First-principles data

TiRh2Zn [Fm-3m] was studied in WC, where its volume equals 14 Å³/atom.
perovskite MgGeO3 [Pnma] was studied in DD-r2SCANH, where its theoretical band gap equals 6.4 eV. As measured, MgGeO3 (Pbca) has an optical gap of 5.68 eV (polycrystal, 295 K, diffuse reflectance).
Li2CdSnSe2Te2 [C2] was studied in HSE06 hybrid DFT, where its formation energy equals -0.8 eV/atom.
Within DFT-LDA, CsK2Au3 [P4/mmm] (remark: doubtful: it includes the strain energy of another functional's geometry) is found to have a formation energy of -0.1 eV/atom.
ZnSc4C2S [P-6m2] was studied in vdW-DF-cx, where its density of states within about 0.2 eV of the Fermi level equals 0.783 states/eV per atom.
half-Heusler LiCaP was studied in r2SCAN+D3(BJ), where its volume equals 22 Å³/atom.
Within mTASK, zircon-type lutetium orthovanadate [I41/amd] (+2% [110] uniaxial strain, lateral dimensions fixed) is found to have a theoretical smallest direct gap of 4.094 eV. In experiments on unstrained LuVO4 (I41/amd), the band gap is 3.8 eV (single crystal).
CaPtSiGe2 [I4mm] was studied in DFT-LDA (remark: doubtful: it includes the strain energy of another functional's geometry), where its formation energy equals -0.6 eV/atom.
ordered MgS0.25Te0.75 [Amm2] was studied in MS-PBEl, where its theoretical band gap equals 2.3 eV.
Ag3AuTeSe [R3] (+1.6% biaxial strain parallel to (0001)) was studied in HSE06 hybrid DFT, where its strain normal to the (0001) plane equals -0.526 %.
Within r2SCAN meta-GGA, Pb3Sn2Se4Te [R3m] (+2.25% shear strain between [0001] and [1-100]) (remark: doubtful: the cells may differ in a second way, such as a distortion that only some of them made, so their differences needn't come from the stated change) is found to have an energy relative to the unstrained cell of 0.268 meV/atom and a shear stress of 0.645 GPa.
gamma-SrRh2As2 was studied in BLYP, where its theoretical band gap equals 0.0 eV.